Calculated properties

crystal & symmetry & case & method & volume [Å³/atom] & experimental value \\
\hline
CdHgTe$_3$Zn & P3m1 & (0001) in-plane biaxial strain of -1.2% & PET-MAD-S 1.6 (machine-learned potential) & 33 & - \\
CuAlO2 & R3m & at 1.5 GPa & PET-MAD-S 1.6 (machine-learned potential) & 11 & CuAlO2 (R-3m) at ambient pressure: volume = 10.04 Å³/atom (diffraction) \\
Al$_2$LaO$_6$Y & I$\bar{4}$2m & under 16 GPa & PBEsol & 10 & - \\
S$_3$SeTaW & P3m1 & - & LDA & 18 & - \\
trigonal Se & P3221 & -1.2% biaxial strain in the (0001) plane & LDA & 22 & unstrained Se (P3221): volume = 27.10 Å³/atom (diffraction) \\
BaSrSnZrO6 & F-43m & - & MACE-MPA-0 (machine-learned potential) & 15 & - \\
Ti2NbWCo8 & Pmm2 & - & PBEsol & 12 & - \\
NbZr2O6 & Immm & -1.6% biaxial strain in the (001) plane & PBE & 11 & - \\
Al$_3$La$_2$O$_9$Y & Cmmm & (001) in-plane biaxial strain of +1% & MACE-MPA-0 (machine-learned potential) & 11 & - \\
LiNbO2 & P63/mmc & +3% biaxial strain in the (0001) plane & MACE-MPA-0 (machine-learned potential) & 11 & unstrained LiNbO2 (P63/mmc): volume = 9.66 Å³/atom (diffraction) \\
TaNb3As2Bi2 & Pmm2 & - & PBEsol & 20 & - \\
Al$_3$As$_3$PSb & Pm & - & PET-OMAD-S (machine-learned potential) & 23 & - \\